With DFT-PBE, we obtain for rhombohedral TiMo2Si2C5 in R3m (+4.5% uniaxial strain along [1-100]) a cell parameter a of 3.276 Å, a length of lattice vector c of 40.40 Å, a mass per unit volume of 4.862 g/cc, a mean nearest-neighbor separation of 1.952 Å, a minimum distance from Ti to its nearest neighbors of 1.990 Å and a longest Ti–neighbour distance in the first coordination sphere of 2.116 Å.
With DFT-PBEsol, we obtain for marcasite-type RuP2 in Pnnm (+1.5% biaxial strain in the (100) plane) a cell parameter a of 5.053 Å, a b-axis lattice constant of 5.957 Å, a length of lattice vector c of 2.904 Å, a mass per unit volume of 6.192 g/cc, a mean nearest-neighbor separation of 2.282 Å and a minimum distance from Ru to its nearest neighbors of 2.358 Å. Measurements on RuP2 (Pnnm) find a = 5.117, b = 5.891, c = 2.871 Å (diffraction, on the paper's own axes). Measurements on unstrained RuP2 (loellingite, Pnnm) find a density of 6.26 g/cm³ (298 K).
Calculations on tetragonal tin phosphide (SnP) in I4mm with DFT-PBEsol yield a cell parameter a of 3.819 Å, a length of lattice vector c of 5.910 Å, a mass per unit volume of 5.766 g/cc, a mean nearest-neighbor separation of 2.612 Å and a shortest Sn–X distance (X any atom) of 2.612 Å. As measured, it has a = 3.831, c = 5.963 Å and a density of 5.68 g/cm³ (GeP type, tetragonal, high-pressure phase quenched to ambient, powder X-ray diffraction).
With DFT-PBEsol, we obtain for trigonal zirconium tantalum niobium nitride (ZrTaNb4N6) in P3m1 (-0.75% biaxial strain in the (0001) plane) a cell parameter a of 2.958 Å, a length of lattice vector c of 16.62 Å, a mass per unit volume of 9.595 g/cc, a mean nearest-neighbor separation of 2.185 Å, a minimum distance from Nb to its nearest neighbors of 2.158 Å and a longest Nb–neighbour distance in the first coordination sphere of 2.211 Å.
Calculations on rhombohedral tantalum tungsten carbide (Ta3W2C5) in R-3m (-1.5% biaxial strain in the (0001) plane) with DFT-r2SCAN yield a cell parameter a of 3.084 Å, a length of lattice vector c of 38.81 Å, a mass per unit volume of 15.13 g/cc, a mean nearest-neighbor separation of 2.190 Å, a minimum distance from Ta to its nearest neighbors of 2.208 Å and a longest Ta–neighbour distance in the first coordination sphere of 2.218 Å.
With DFT-r2SCAN, we obtain for orthorhombic ordered In0.4Ga0.6As in Imm2 a cell parameter a of 4.125 Å, a b-axis lattice constant of 20.63 Å, a length of lattice vector c of 5.859 Å, a mass per unit volume of 5.418 g/cc, a mean nearest-neighbor separation of 2.492 Å and a minimum distance from Ga to its nearest neighbors of 2.460 Å.
Calculations on Cr4HfVC4 in C2/m with DFT-PBE yield a cell parameter a of 13.82 Å, a b-axis lattice constant of 2.953 Å, a length of lattice vector c of 5.128 Å, a mass per unit volume of 7.739 g/cc, a mean nearest-neighbor separation of 1.994 Å and a ∠(a, c) of the conventional cell of 95.43 deg.
Calculations on trigonal indium gallium aluminum phosphide (InGaAlP3) in P3m1 (+1% biaxial strain in the (0001) plane) with DFT-PBEsol yield a cell parameter a of 3.991 Å, a length of lattice vector c of 9.672 Å, a mass per unit volume of 3.788 g/cc, a mean nearest-neighbor separation of 2.392 Å, a minimum distance from Ga to its nearest neighbors of 2.367 Å and a longest Ga–neighbour distance in the first coordination sphere of 2.419 Å.